DFT results

formula  symmetry  case  lab value  theory  result
K2PtSe2  Immm  [100], [010] shear strain component = +0.75%  -  HSE06  computed minimum direct energy gap 2.614 eV
MgZnGe2As4  I-4  cell parameters taken from MgZnSi2As4  -  HSE06  computed minimum direct energy gap 1.387 eV
TiVGe2Si2  C2  -  -  MACE-MPA-0 (machine-learned potential)  heat of formation -0.37 eV per atom
InAlPSb  R3m  under uniaxial strain of +1.2% in the [1-100] direction  -  PBEsol  V/N 27.2 Å³ per atom
Zr6MnIn2  P-62m  -  -  PBEsol  second-order elastic constant C33 152.7 GPa; second-order elastic constant C44 40.79 GPa; ν (Hill average) 0.327; longitudinal sound speed in the polycrystalline material 4.643 km/s; polycrystalline transverse sound velocity 2.352 km/s; θ_D from the mean sound velocity 285.2 K
NbRh3Ga2  P4/mmm  -  -  PBEsol  minimum optical phonon frequency ω_min at the Γ point (imaginary modes negative) 96.33 1/cm
Sc2CoNi5B4  Cmmm  -  -  HSE06  V/N 10.2 Å³ per atom
zircon-type LuPO4  I41/amd  -  thermal conductivity 11.97 W/(m K) (polycrystal, 98% dense, 293 K, from thermal diffusivity and specific heat)  r2SCAN  minimum optical phonon frequency ω_min at the Γ point (imaginary modes negative) 119.8 1/cm; lattice thermal conductivity at room temperature, averaged over x, y and z 14.99 W/(m K); lattice contribution to the thermal conductivity normal to the c axis at room temperature 13.66 W/(m K); c-axis phonon thermal conductivity κ_ph at room temperature 17.65 W/(m K); mean κ_lat of the monoisotopic crystal at room temperature 15.01 W/(m K)